Simulation summary

trigonal CsInBiH [P3m1, trigonal]
functional: SG4
mean atomic volume: 32 Å³ per atom

Si4Ge3Sn [R3m]
functional: vdW-DF3-opt1
mean atomic volume: 23 Å³ per atom

rhombohedral Bi3AsSe6 [R3m, rhombohedral], (0001) biaxial strain, ε = -1%
functional: LDA
E_strained − E_unstrained: 1.632 meV per atom
mean in-plane stress (negative in compression): -1.025 GPa

monoclinic Sc4PAsBi2 [P2/m, monoclinic]
functional: r2SCAN
shortest Sc nearest-neighbour distance: 2.705 angstrom
longest Sc–X distance (X = first-shell neighbor): 3.001 angstrom

orthorhombic Mg2Hg2STe3 [Pmm2, orthorhombic]
functional: rVV10+SOC
remark: doubtful: the gap is so narrow that the bands may be crossed or inverted
theoretical min. direct gap: 0.087 eV

LiO [P42/mnm], -0.8% uniaxial strain along [100]
functional: HSE06
mean atomic volume: 10 Å³ per atom
measured: unstrained LiO (P63/mmc): volume 8.37 Å³/atom (diffraction)

SrHSCl [P63mc]
functional: PBEsol
mean electronic dielectric constant ε∞: 2.912
mean long-wavelength refractive index: 1.706
refractive index difference ne − no: -0.104
min. optical phonon freq. at Γ (imag. as negative): 11.90 cm^-1

monoclinic ZnAl2SiN4 [Pm, monoclinic]
functional: QSGW
theoretical min. direct gap: 5.107 eV